Simulation summary

Within r2SCAN+D3(BJ)-ATM, the (10-11) surface of hcp Ru (space group P63/mmc) (8.2 Å film) is found to have a surface energy γ of 3.45 J/m^2.
Within DFT (PBEsol), a neutral vacant Au site in Sc₅Rh₂Au (space group Fmmm) (supercell size: 32 atoms) is found to have an electronic density of states near the Fermi level (within about 0.4 eV) of 0.984 states/eV per atom.
Neutral H in an interstitial position in P (space group Amm2) (supercell size: 24 atoms) was studied in HSE06+D3(BJ), where its calculated largest energy gap near the Fermi level equals 1.071 eV and its calculated HOMO-LUMO energy gap ΔE_HL equals 0.000 eV. As measured, undoped P (black phosphorus (orthorhombic), Cmce) has a band gap of 0.33 eV (4.4 K, scanning tunneling spectroscopy).
Within DFT (r2SCAN), a Te dopant on a Se site in Sc₅SeS₄ (space group R3̄m) (sublattice concentration 1/4) is found to have a substitution energy E_sub of 1.36 eV.